{"formula": "Sc2Pb3O5F2", "sg": "#139", "xc": "GGA-PBEsol", "remark": "without LO-TO splitting", "highest Γ-point phonon frequency [cm⁻¹]": 675}
{"formula": "Cu3Mg2O5", "sg": "#160", "xc": "MACE-MPA-0 (machine-learned potential)", "remark": "without LO-TO splitting", "highest Γ-point phonon frequency [cm⁻¹]": 510}
{"formula": "CsRbGa2BrCl5", "sg": "Imm2", "xc": "PET-OMat-S+D3(BJ) (machine-learned potential)", "remark": "without LO-TO splitting", "highest Γ-point phonon frequency [cm⁻¹]": 246}
{"formula": "L12 Cu3Ag", "sg": "Pm-3m", "case": "-2% biaxial strain in the (001) plane", "xc": "AM05", "remark": "without LO-TO splitting", "highest Γ-point phonon frequency [cm⁻¹]": 260}
{"formula": "Al3InO6", "sg": "#146", "xc": "SevenNet-0 (machine-learned potential)", "remark": "without LO-TO splitting", "highest Γ-point phonon frequency [cm⁻¹]": 681}
{"formula": "HfZrTi2O8", "sg": "Pmm2", "case": "+3.6% uniaxial strain along [001]", "xc": "MACE-MPA-0+D3(BJ) (machine-learned potential)", "remark": "without LO-TO splitting", "highest Γ-point phonon frequency [cm⁻¹]": 648}
{"formula": "Ta2LiKO6", "sg": "#155", "xc": "r2SCAN meta-GGA", "remark": "without LO-TO splitting", "highest Γ-point phonon frequency [cm⁻¹]": 943}
{"formula": "V4AgLuO12", "sg": "#2", "xc": "MACE-MPA-0 (machine-learned potential)", "remark": "without LO-TO splitting", "highest Γ-point phonon frequency [cm⁻¹]": 953}
{"formula": "ZnMgO2", "sg": "#26", "case": "-1% uniaxial strain along [100]", "xc": "GGA-PBEsol", "remark": "without LO-TO splitting", "highest Γ-point phonon frequency [cm⁻¹]": 546}
{"formula": "Ru2LaKO6", "sg": "#123", "xc": "MACE-MPA-0 (machine-learned potential)", "remark": "without LO-TO splitting", "highest Γ-point phonon frequency [cm⁻¹]": 666}
{"formula": "AlCuC2O6", "sg": "#148", "xc": "GGA-PBEsol", "remark": "without LO-TO splitting", "highest Γ-point phonon frequency [cm⁻¹]": 1414}
{"formula": "TiWRuNi", "sg": "P4mm", "xc": "GGA-PBE", "remark": "without LO-TO splitting", "highest Γ-point phonon frequency [cm⁻¹]": 264}
{"formula": "C3Si", "sg": "#156", "xc": "GGA-PBE", "remark": "without LO-TO splitting", "highest Γ-point phonon frequency [cm⁻¹]": 1090}
{"formula": "SnZrO3", "sg": "P4mm", "xc": "SevenNet-l3i5 (machine-learned potential)", "remark": "without LO-TO splitting", "highest Γ-point phonon frequency [cm⁻¹]": 575}
{"formula": "Ga2La", "sg": "#191", "xc": "r2SCAN meta-GGA", "remark": "without LO-TO splitting", "highest Γ-point phonon frequency [cm⁻¹]": 246}
{"formula": "w-BN", "sg": "P63mc", "case": "+1.2% biaxial strain in the (0001) plane", "experimental value": "unstrained BN (hexagonal, AA' stacking, P63/mmc): highest zone-centre phonon = 1366 cm⁻¹ (Raman spectroscopy)", "xc": "revPBE+D3", "remark": "without LO-TO splitting", "highest Γ-point phonon frequency [cm⁻¹]": 1114}